PbGe₄Si in P3m1
functional: MACE-MPA-0 (machine-learned potential)
bulk modulus: 58 GPa

Hf3C2N in P-3m1
functional: PBEsol
bulk modulus: 259 GPa

Sr₆Mg₃Zn₂Cu in Cmmm
functional: PBEsol
bulk modulus: 25 GPa

B₄PAs₂Sb in Pmm2
functional: PBEsol
bulk modulus: 136 GPa

Ti6PdSn2 in P-62m
functional: PBEsol
bulk modulus: 129 GPa

Na₂MgH₄ in I4/mmm
functional: WC
bulk modulus: 32 GPa

KIF₆ (potassium hexafluoroiodate) in R-3
functional: PBEsol
bulk modulus: 12 GPa

Mo₆PtGa in Pm-3
functional: PBEsol
bulk modulus: 270 GPa

MgSc₂CSb in P4/mmm
functional: HSE06
bulk modulus: 100 GPa

Be₄CdTe₅ in I-4m2
functional: PET-OMAD-S (machine-learned potential)
bulk modulus: 55 GPa

CdHgZn₄Se₂Te₄ in C2
functional: Stillinger-Weber (force field)
bulk modulus: 54 GPa

AgInSiTe₄ in I-4
functional: PBEsol
bulk modulus: 32 GPa

Sc₂GaP in Cmcm
functional: MACE-MPA-0 (machine-learned potential)
bulk modulus: 84 GPa

W₃MoC₂Si₂ in P3m1
functional: PBEsol
bulk modulus: 257 GPa

Ti3Ru2In3 in P-62m
functional: PBEsol
bulk modulus: 142 GPa

MgLaCuAu in R3m
functional: PBEsol
bulk modulus: 69 GPa

Cu₂ZnGeSeS₃ in Cm
functional: PBEsol
bulk modulus: 81 GPa

MoRuGe in P-6m2
functional: PBEsol
bulk modulus: 255 GPa

InGa2AlAsSb3 in Cm
functional: LDA
bulk modulus: 57 GPa

TaAs (tantalum arsenide) in I4₁md
functional: r2SCAN
bulk modulus: 188 GPa

KMg₄Sb₃ in R-3m
functional: optB88-vdW
bulk modulus: 30 GPa

L12 trititanium aluminide in Pm-3m
functional: PBEsol
bulk modulus: 120 GPa
measured: Ti3Al (P63/mmc): bulk modulus 113 GPa

InAl₂P₂As in I-4m2
functional: PET-OMat-S (machine-learned potential)
bulk modulus: 70 GPa

Hf₃ZrCl₈ in R3m
functional: rVV10
bulk modulus: 42 GPa

HgIn₄As₄S in R3m
functional: MACE-MPA-0 (machine-learned potential)
bulk modulus: 51 GPa

Na₂CaSnBr₆ in R3
functional: PBEsol
bulk modulus: 22 GPa

ScTaO₄ (scandium tantalate) in I-4m2
functional: PBEsol
bulk modulus: 177 GPa

Cd₃Zn₂Te₅ in Imm2
functional: PET-OMat-S+D3(BJ) (machine-learned potential)
bulk modulus: 42 GPa

Co₂Ga₂Ge in P-3m1
functional: PBEsol
bulk modulus: 164 GPa

MoPd₆Al in P4/mmm
functional: PBEsol
bulk modulus: 212 GPa

Hg₃SSe₂ in P31m
functional: Stillinger-Weber (force field)
bulk modulus: 57 GPa

CdHg₅S₄Se₂ in P1
functional: rVV10
bulk modulus: 29 GPa